PET-OMAD-S (machine-learned potential) gives cobalt phosphoselenide in P21/c (pressure: 6 GPa) a volume per atom of 13.9 Å³/atom. r²SCAN+D3(BJ) gives HfTiSe4 in C2 a volume per atom of 23.6 Å³/atom. When C8H7Cl4N2O2 (P21/m) at ambient pressure is measured, the volume is 11.99 Å³/atom (100 K, diffraction). HSE06+D3(BJ) predicts that C8H7Cl4N2O2 in P21/m (pressure: 4.5 GPa) has a volume per atom of 10.0 Å³/atom. Measurements on unstrained AgGaS2 (I-42d) find a volume of 21.30 Å³/atom (diffraction). HSE06 hybrid DFT gives silver thiogallate in P3m1 (uniaxial strain ε = -1.5% along [11-20]) a volume per atom of 19.8 Å³/atom.